According to r2SCAN, EuOs2Si2 (I4/mmm) has a formation energy of -0.63 eV/atom.
According to r2SCAN, the PtSrSi(100) surface (P2$_1$3, #198) has a work function of 3.30 eV.
According to r2SCAN, δ-BiB$_3$O$_6$ has a calculated least direct gap of 4.63 eV.
According to our DFT code (PBEsol), HfO2: polar orthorhombic HfO2 with 1 N, 1 Zr and 1 H added, and 1 Hf and 1 O removed, structure d3ce54 has an energy from the start of 0.00 eV.
At the PBEsol level, Th2RuPdPb (Pmc21) shows a net magnetic moment of 0.00 μB/atom.
At the PBE level, Ir$_2$Si (Fm-3m, #225) shows a net magnetic moment of 0.00 μB/atom.
According to r2SCAN, SnZrNi$_2$ (Fm-3m, #225) has a net magnetic moment of 0.00 μB/atom.
At the r2SCAN+rVV10 level, SI$_2$O$_6$ (C2/c, #15) shows a depth of the self-trapped hole's level of 1.56 eV and a hole self-trapping energy of 0.56 eV.
At the r2SCAN+rVV10 level, CsSiHSe (P2$_1$/m, #11) shows a density of 3.67 g/cm³, an energy above competing phases of 42 meV/atom and a cohesive energy of 3.36 eV/atom.
At the r2SCAN level, Ga$_5$CoTi (P4/mmm, #123) shows a density of 7.24 g/cm³, an energy above competing phases of -7 meV/atom, a cohesive energy of 3.69 eV/atom and a states at Fermi level of 0.35 per eV per atom.
At the r2SCAN+rVV10 level, the RuNaAs(001) surface (P4/nmm, #129) shows a work function of 2.01 eV.
According to r2SCAN, BaNa$_8$O$_5$ (P-3m1, #164) has a volume of 14.9 Å³/atom.
According to r2SCAN, Heusler AlCu$_2$Sc has a volume of 14.6 Å³/atom.
According to PBE, CsCl-type BeCo (NM calculation) has a volume of 8.7 Å³/atom. As measured, BeCo (Pm-3m) has a volume of 8.85 Å³/atom (diffraction).
According to our DFT code (PBE), the Ti/3-layer BeTe/GaAs(110) stack has an electron barrier of 1.05 eV, a work of separation of 0.698 J/m² and a pinning slope S of 0.37.
At the PBEsol level, InLu$_3$Se$_6$ (Fdd2, #43) shows a volume of 26.1 Å³/atom.
According to VASP (PBEsol), BAs grown at 900 °C (anion share 0.2) with Be at a doping level of 10^18.78 cm⁻³ (remark: an upper limit) has a log10 of the compensating charge per cm³ of 12.
According to r2SCAN, WV$_3$B$_4$ (Amm2, #38) has a density of 8.45 g/cm³, an energy above competing phases of -3 meV/atom, a cohesive energy of 6.66 eV/atom and a states at Fermi level of 0.36 per eV per atom.
According to r2SCAN, V$_2$LaK$_3$O$_8$ (C2/m, #12) has a formation energy of -2.78 eV/atom.
At the VASP (vdW-DF2) level, CI2(CN)2 shows a lattice energy of 91.3 kJ/mol and a molar volume of 108 cm³/mol.
At the the study of doping limits (r2SCAN+rVV10, against HSE06's band edges) level, Sn$_4$Sr$_3$Se$_7$ (P2$_1$/c, #14) shows a n-type doping limit below the conduction-band bottom of 0.15 eV.
At the r2SCAN level, AlGa$_2$Cu$_2$ (P-3m1, #164) shows a density of 6.61 g/cm³, an energy above competing phases of 73 meV/atom, a cohesive energy of 3.49 eV/atom and a states at Fermi level of 0.32 per eV per atom.
According to r2SCAN+rVV10, rhombohedral BiI$_3$ has a density of 5.70 g/cm³ and a cohesive energy of 2.24 eV/atom. In experiments on it, the density is 5.8 g/cm³ (hexagonal layered) and the cohesive energy is 1.62 eV per atom (heats of formation).
At the HSE06+D3 level, PbTi2O6 (P42/mnm) shows a volume of 11.2 Å³/atom.